First-principles data

## rhombohedral Tl$_{4}$TmY$_{3}$S$_{8}$ (thallium thulium yttrium sulfide) (R$\bar{3}$m)
r2SCAN+rVV10 results
volume: 25.5 Å³/atom

## monoclinic Cl$_{6}$IRb (C2/c)
r2SCAN+rVV10 results
volume: 28.2 Å³/atom

## monoclinic KTb(C$_{2}$O$_{4}$)(SO$_{4}$)·H$_{2}$O (P2$_{1}$/c)
r2SCAN+rVV10 results
volume: 11.5 Å³/atom
measured: volume = 11.68 Å³/atom (113 K, diffraction)

## tetragonal B$_{2}$Nb$_{5}$P (I4/mcm)
r2SCAN results
volume: 13.9 Å³/atom

## Ca6ZnGa3 (P21/m)
r2SCAN results
volume: 26.8 Å³/atom

## trigonal RbGdMo$_{2}$O$_{8}$ (rubidium gadolinium molybdenum oxide) (P$\bar{3}$m1)
r2SCAN results
volume: 20.2 Å³/atom

## CrTi4N5 (I4/mmm)
r2SCAN results
volume: 9.4 Å³/atom

## monoclinic KGaPu$_{2}$Cl$_{8}$ (potassium gallium plutonium chloride) (P2/m)
r2SCAN+U results
volume: 32.7 Å³/atom

## Cs2IrI2Cl4 (I4/mmm)
r2SCAN+rVV10 results
volume: 31.7 Å³/atom

## CsPaV2O7 (P4/mmm)
r2SCAN results
volume: 13.8 Å³/atom

## triclinic C$_{14}$H$_{14}$CuN$_{2}$O$_{6}$ (P$\bar{1}$)
r2SCAN+rVV10 results
volume: 9.8 Å³/atom

## orthorhombic GaO$_{7}$SbY$_{2}$ (Imma)
r2SCAN results
volume: 12.0 Å³/atom

## monoclinic La$_{2}$Y$_{3}$Au$_{2}$ intermetallic (C2/m)
r2SCAN results
volume: 29.8 Å³/atom

## orthorhombic Li$_{2}$CuN (lithium copper nitride) (Pnma)
r2SCAN results
volume: 10.6 Å³/atom

## monoclinic Ag$_{2}$TaBr$_{8}$ (silver tantalum bromide) (P2/m)
r2SCAN+rVV10 results
volume: 29.0 Å³/atom

## orthorhombic Pd$_{6}$AgZn$_{2}$ intermetallic (Fmmm)
r2SCAN results
volume: 14.8 Å³/atom

## monoclinic Sr$_{3}$Cu$_{4}$Si$_{2}$ (strontium copper silicide) (C2/m)
r2SCAN results
volume: 21.1 Å³/atom

## orthorhombic Y$_{3}$Co$_{3}$Ru intermetallic (Cmcm)
r2SCAN results
volume: 19.1 Å³/atom

## orthorhombic InNbO$_{8}$Te$_{2}$ (Pca2$_{1}$)
r2SCAN results
volume: 13.4 Å³/atom
measured: volume = 13.19 Å³/atom (298 K, diffraction)

## tetragonal TaFe$_{2}$Ni intermetallic (P4/mmm)
r2SCAN results
volume: 12.4 Å³/atom

## tetragonal Ca$_{2}$Rh$_{3}$ZnGe$_{4}$ (calcium rhodium zinc germanide) (P$\bar{4}$m2)
r2SCAN results
volume: 18.1 Å³/atom

## SrCo5P3 (Cmcm)
r2SCAN results
volume: 13.1 Å³/atom

## orthorhombic Pt$_{3}$In$_{2}$Ge (platinum indium germanide) (Cmcm)
r2SCAN results
volume: 18.9 Å³/atom

## orthorhombic Ti$_{2}$PtSi$_{2}$ (titanium platinum silicide) (Immm)
r2SCAN results
volume: 14.9 Å³/atom

## hexagonal Ba$_{3}$SrGa$_{3}$ intermetallic (P6$_{3}$/mmc)
r2SCAN results
volume: 34.7 Å³/atom

## RbBeCl3 (Cmc21)
r2SCAN+rVV10 results
volume: 25.1 Å³/atom

## monoclinic Ba$_{2}$Mn$_{3}$O$_{18}$Se$_{6}$ (P2$_{1}$/c)
r2SCAN+U results
volume: 15.3 Å³/atom
measured: volume = 15.05 Å³/atom (diffraction)

## orthorhombic CaRhAl$_{4}$ intermetallic (Pmma)
r2SCAN results
volume: 18.4 Å³/atom

## monoclinic La$_{3}$Zn$_{2}$Ge$_{4}$ (lanthanum zinc germanide) (C2/m)
r2SCAN results
volume: 23.0 Å³/atom

## rutile CrO2 (P42/mnm)
r2SCAN+U results
volume: 9.5 Å³/atom
measured: volume = 9.50 Å³/atom (diffraction)

## triclinic C$_{4}$H$_{22}$Cl$_{3}$NdO$_{10}$ (P$\bar{1}$)
r2SCAN+rVV10 results
volume: 9.3 Å³/atom
measured: volume = 9.65 Å³/atom (293 K, diffraction)

## orthorhombic Y$_{2}$Pt$_{2}$Si$_{3}$ (yttrium platinum silicide) (Cmcm)
r2SCAN results
volume: 17.9 Å³/atom